Relaxed structures from a DFT study of interstitial O in InN (P63mc)

They can include metastable forms, forms that only their symmetry keeps from distorting, and reference structures, such as a clean host or a free molecule. Many lattices were held, and may come from another functional.

A supercell with the defect (36 In, 36 N and 1 O atoms, charge +1, net moment 1 μB), relaxed in r2SCAN:
73
Lattice="10.6553 0 0 5.3277 9.2278 0 0 0 11.4581" pbc="T T T"
In 8.876 5.128 0.01
In 14.196 8.2 0.004
N 3.632 2.101 2.044
N 10.641 2.066 2.114
N 7.107 8.188 2.114
N 7.119 2.062 2.162
N 5.342 5.14 2.161
N 8.888 5.135 2.178
N 12.438 5.131 2.165
N 10.659 8.212 2.165
N 14.207 8.206 2.171
In 1.824 1.057 2.415
In 5.339 1.035 2.828
In 8.888 1.027 2.84
In 3.563 4.112 2.827
In 7.11 4.109 2.85
In 10.666 4.101 2.84
In 5.331 7.189 2.84
In 8.882 7.192 2.84
In 12.432 7.181 2.856
O 2.311 1.336 4.513
N 5.381 1.019 5.003
N 8.847 1.013 5.009
N 7.113 4.111 5.024
N 10.661 4.112 5.014
N 3.569 4.155 5.003
N 5.298 7.161 5.01
N 8.888 7.183 5.014
N 12.424 7.177 5.024
N 1.393 0.808 5.378
In 7.122 2.062 5.711
In 5.342 5.143 5.711
In 8.89 5.137 5.708
In 12.433 5.134 5.715
In 10.66 8.206 5.715
In 14.196 8.2 5.716
In 3.828 2.214 5.79
In 10.443 2.162 5.835
In 7.091 7.968 5.835
N 3.54 2.048 7.894
N 7.093 2.058 7.878
N 5.325 5.12 7.878
N 8.875 5.128 7.877
N 12.421 5.13 7.88
N 10.65 8.197 7.88
N 14.199 8.202 7.885
N 10.61 2.071 7.976
N 7.095 8.159 7.976
In 1.75 1.014 8.564
In 5.341 1.008 8.577
In 8.837 1.008 8.611
In 3.539 4.127 8.577
In 7.103 4.105 8.583
In 10.648 4.136 8.609
In 5.288 7.155 8.611
In 8.903 7.16 8.61
In 12.426 7.178 8.582
N 5.356 1.015 10.729
N 3.554 4.136 10.73
N 1.78 1.032 10.763
N 8.859 1.015 10.767
N 7.108 4.107 10.753
N 10.655 4.129 10.767
N 5.306 7.171 10.766
N 8.9 7.169 10.767
N 12.43 7.18 10.752
In 3.599 2.081 11.341
In 10.624 2.072 11.38
In 7.103 8.171 11.38
In 7.103 2.062 11.453
In 5.334 5.126 11.453
In 12.435 5.138 11.453
In 10.664 8.205 11.453

A supercell with the defect (96 In, 96 N and 1 O atoms, charge +1, net moment 1 μB), relaxed in r2SCAN:
193
Lattice="14.2071 0 0 7.1036 12.3037 0 0 0 17.1871" pbc="T T T"
N 3.636 2.099 2.05
N 7.121 2.058 2.149
N 14.19 2.061 2.127
N 5.343 5.137 2.149
N 8.88 11.257 2.126
N 10.665 2.053 2.152
N 8.888 5.131 2.16
N 12.439 5.124 2.16
N 15.987 5.122 2.154
N 7.111 8.209 2.152
N 10.658 8.209 2.16
N 14.21 8.204 2.16
N 17.758 8.203 2.157
N 12.43 11.283 2.154
N 15.983 11.277 2.157
N 19.537 11.279 2.157
In 1.828 1.054 2.421
In 5.348 1.03 2.826
In 8.89 1.024 2.834
In 12.43 1.02 2.847
In 3.566 4.116 2.826
In 7.112 4.106 2.842
In 10.661 4.101 2.846
In 14.215 4.102 2.845
In 5.332 7.186 2.834
In 8.882 7.182 2.845
In 12.434 7.179 2.838
In 15.984 7.176 2.847
In 7.098 10.254 2.846
In 10.66 10.258 2.845
In 14.207 10.254 2.846
In 17.758 10.252 2.847
O 2.315 1.337 4.531
N 5.407 1.02 5.004
N 8.886 1.008 5.005
N 12.362 1.011 5.018
N 7.113 4.107 5.021
N 10.662 4.101 5.022
N 14.204 4.117 5.021
N 3.587 4.174 5.004
N 5.316 7.192 5.005
N 8.883 7.183 5.022
N 12.44 7.182 5.011
N 15.979 7.17 5.021
N 7.056 10.2 5.018
N 10.667 10.242 5.021
N 17.751 10.249 5.021
N 14.199 10.253 5.021
N 1.368 0.79 5.354
In 7.166 2.058 5.716
In 10.613 2.055 5.721
In 8.891 5.133 5.712
In 15.987 5.128 5.725
In 5.366 5.178 5.717
In 12.421 5.152 5.717
In 7.086 8.164 5.721
In 10.672 8.181 5.717
In 14.211 8.205 5.712
In 17.749 8.203 5.711
In 12.434 11.282 5.724
In 15.978 11.27 5.711
In 19.519 11.27 5.727
In 3.856 2.227 5.783
In 13.971 2.159 5.825
In 8.855 11.02 5.825
N 3.543 2.045 7.881
N 7.093 2.048 7.888
N 10.641 2.049 7.893
N 5.321 5.118 7.888
N 8.877 5.125 7.884
N 12.426 5.127 7.888
N 15.976 5.12 7.894
N 7.095 8.19 7.893
N 10.653 8.198 7.888
N 14.202 8.199 7.884
N 17.755 8.197 7.883
N 12.422 11.275 7.894
N 15.977 11.277 7.883
N 19.529 11.275 7.899
N 14.16 2.067 7.963
N 8.87 11.229 7.962
In 1.75 1.01 8.554
In 5.331 1.012 8.603
In 8.869 1.019 8.589
In 12.392 1.009 8.626
In 3.542 4.111 8.603
In 7.104 4.101 8.58
In 10.65 4.101 8.584
In 14.197 4.124 8.622
In 5.317 7.171 8.589
In 8.877 7.173 8.584
In 12.43 7.176 8.586
In 15.978 7.179 8.579
In 7.07 10.227 8.626
In 10.67 10.232 8.622
In 14.207 10.248 8.579
In 17.746 10.246 8.581
N 1.774 1.025 10.732
N 7.106 4.103 10.748
N 15.982 7.18 10.749
N 14.209 10.251 10.749
N 5.324 1.026 10.764
N 8.877 1.023 10.756
N 12.422 1.021 10.786
N 3.551 4.098 10.764
N 10.655 4.102 10.754
N 14.205 4.107 10.782
N 5.324 7.177 10.756
N 8.88 7.177 10.754
N 12.431 7.178 10.755
N 7.095 10.248 10.786
N 10.658 10.249 10.782
N 17.754 10.251 10.751
In 14.209 2.047 11.447
In 7.106 2.056 11.442
In 5.333 5.127 11.442
In 8.88 5.127 11.447
In 15.983 5.137 11.449
In 14.207 8.203 11.447
In 17.756 8.203 11.448
In 8.877 11.283 11.447
In 12.439 11.274 11.449
In 15.981 11.277 11.448
In 3.542 2.046 11.451
In 10.645 2.057 11.455
In 12.423 5.131 11.456
In 7.103 8.192 11.455
In 10.655 8.194 11.456
In 19.521 11.271 11.461
N 3.55 2.049 13.627
N 14.211 2.048 13.625
N 7.112 2.056 13.609
N 10.651 2.055 13.622
N 5.336 5.131 13.609
N 8.881 5.127 13.617
N 12.426 5.129 13.623
N 15.981 5.135 13.614
N 7.105 8.196 13.622
N 10.655 8.196 13.623
N 14.206 8.202 13.618
N 17.758 8.202 13.619
N 8.879 11.282 13.625
N 12.438 11.272 13.614
N 15.982 11.277 13.618
N 19.527 11.274 13.626
In 1.775 1.025 14.323
In 5.343 1.02 14.281
In 8.88 1.023 14.308
In 12.424 1.023 14.295
In 3.555 4.117 14.281
In 7.107 4.103 14.305
In 10.653 4.103 14.313
In 14.206 4.108 14.293
In 5.326 7.178 14.308
In 8.88 7.174 14.313
In 12.433 7.178 14.314
In 15.982 7.182 14.312
In 7.098 10.248 14.295
In 10.661 10.248 14.293
In 14.211 10.25 14.312
In 17.753 10.25 14.315
N 5.365 1.016 16.448
N 3.562 4.139 16.448
N 1.786 1.031 16.524
N 8.888 1.023 16.479
N 12.422 1.021 16.467
N 7.111 4.106 16.477
N 10.66 4.105 16.485
N 14.21 4.12 16.467
N 5.33 7.186 16.479
N 8.885 7.18 16.485
N 12.437 7.181 16.486
N 15.985 7.182 16.483
N 7.095 10.248 16.467
N 10.673 10.246 16.466
N 14.212 10.253 16.483
N 17.76 10.254 16.486
In 3.615 2.088 17.069
In 14.175 2.074 17.118
In 8.884 11.238 17.117
In 7.121 2.057 17.163
In 10.656 2.054 17.167
In 5.341 5.139 17.163
In 8.885 5.13 17.174
In 12.433 5.133 17.172
In 15.988 5.132 17.163
In 7.107 8.201 17.167
In 10.662 8.201 17.171
In 14.212 8.206 17.174
In 17.761 8.205 17.171
In 12.439 11.28 17.162
In 15.986 11.279 17.171
In 19.535 11.279 17.167

A supercell with the defect (36 In, 36 N and 1 O atoms, charge +1, net moment 1 μB), relaxed in HSE06 with r2SCAN's correction to the forces for the k-mesh:
73
Lattice="10.6243 0 0 5.3121 9.2009 0 0 0 11.4247" pbc="T T T"
In 8.855 5.113 0.006
In 14.159 8.176 0
N 3.618 2.088 2.038
N 10.61 2.053 2.106
N 7.084 8.161 2.106
N 7.096 2.05 2.151
N 5.324 5.12 2.151
N 8.859 5.114 2.168
N 12.398 5.109 2.155
N 10.625 8.181 2.155
N 14.163 8.176 2.161
In 1.817 1.049 2.403
In 5.323 1.026 2.815
In 8.859 1.018 2.828
In 3.551 4.096 2.814
In 7.086 4.091 2.838
In 10.631 4.084 2.829
In 5.312 7.162 2.828
In 8.853 7.165 2.829
In 12.392 7.154 2.843
O 2.298 1.325 4.506
N 5.368 1.016 4.986
N 8.824 1.01 4.992
N 3.563 4.141 4.985
N 7.096 4.098 5.007
N 10.632 4.095 4.999
N 5.285 7.138 4.993
N 8.862 7.162 4.999
N 12.389 7.154 5.005
N 1.391 0.804 5.352
In 7.105 2.054 5.69
In 5.33 5.128 5.69
In 8.868 5.121 5.689
In 12.4 5.118 5.695
In 10.632 8.182 5.696
In 14.156 8.175 5.696
In 3.826 2.21 5.769
In 10.414 2.153 5.816
In 7.07 7.945 5.817
N 3.529 2.036 7.864
N 7.071 2.045 7.853
N 10.579 2.057 7.948
N 5.307 5.099 7.853
N 8.847 5.106 7.851
N 12.383 5.108 7.854
N 7.072 8.131 7.948
N 10.616 8.167 7.854
N 14.155 8.171 7.859
In 1.744 1.006 8.538
In 5.323 0.998 8.549
In 3.527 4.108 8.549
In 8.81 0.999 8.582
In 7.079 4.086 8.554
In 10.614 4.116 8.58
In 5.271 7.129 8.582
In 8.873 7.133 8.581
In 12.387 7.15 8.554
N 1.781 1.029 10.731
N 5.344 1.012 10.695
N 8.839 1.012 10.731
N 3.548 4.122 10.695
N 7.091 4.095 10.718
N 10.628 4.115 10.731
N 8.877 7.148 10.732
N 5.296 7.15 10.731
N 12.398 7.159 10.718
In 3.594 2.076 11.308
In 10.597 2.066 11.344
In 7.087 8.147 11.345
In 7.087 2.056 11.415
In 5.323 5.112 11.415
In 12.403 5.123 11.415
In 10.637 8.181 11.415

A supercell with the defect (36 In, 36 N and 1 O atoms, charge +1, net moment 1 μB), relaxed in PBEsol with r2SCAN's correction to the forces for the k-mesh:
73
Lattice="10.6145 0 0 5.3072 9.1924 0 0 0 11.4318" pbc="T T T"
In 8.845 5.108 0.009
In 14.145 8.169 0.003
N 3.618 2.088 2.032
N 10.594 2.052 2.102
N 7.076 8.147 2.102
N 7.087 2.046 2.154
N 5.317 5.113 2.154
N 8.849 5.108 2.169
N 12.386 5.104 2.156
N 10.615 8.172 2.156
N 14.148 8.167 2.162
In 1.812 1.046 2.393
In 5.314 1.023 2.82
In 8.85 1.016 2.832
In 3.544 4.089 2.82
In 7.078 4.086 2.843
In 10.62 4.078 2.833
In 12.38 7.146 2.848
In 5.307 7.156 2.832
In 8.844 7.157 2.833
O 2.313 1.336 4.488
N 5.366 1.012 4.988
N 8.818 1.006 4.993
N 3.559 4.142 4.987
N 7.089 4.094 5.009
N 10.623 4.093 4.999
N 5.281 7.136 4.994
N 12.379 7.147 5.008
N 8.856 7.154 4.999
N 1.414 0.817 5.36
In 7.103 2.054 5.698
In 5.329 5.126 5.697
In 8.859 5.117 5.694
In 12.387 5.114 5.702
In 10.621 8.172 5.702
In 14.143 8.168 5.703
In 10.418 2.146 5.818
In 3.829 2.212 5.781
In 7.067 7.951 5.818
N 3.527 2.035 7.877
N 7.062 2.043 7.857
N 5.302 5.093 7.857
N 8.836 5.1 7.855
N 12.369 5.103 7.859
N 10.605 8.158 7.858
N 14.14 8.163 7.863
N 10.564 2.055 7.955
N 7.063 8.119 7.956
In 1.74 1.004 8.536
In 5.318 0.996 8.556
In 8.799 0.997 8.589
In 3.522 4.106 8.557
In 7.071 4.082 8.563
In 10.602 4.112 8.587
In 5.263 7.121 8.589
In 8.864 7.124 8.587
In 12.373 7.143 8.562
N 1.778 1.028 10.731
N 5.34 1.009 10.702
N 8.828 1.01 10.738
N 3.544 4.122 10.702
N 7.083 4.091 10.724
N 10.618 4.113 10.737
N 5.288 7.142 10.737
N 8.87 7.139 10.737
N 12.386 7.152 10.724
In 3.59 2.074 11.308
In 10.587 2.064 11.348
In 7.079 8.139 11.348
In 7.079 2.055 11.427
In 5.318 5.107 11.427
In 12.39 5.118 11.426
In 10.626 8.173 11.426
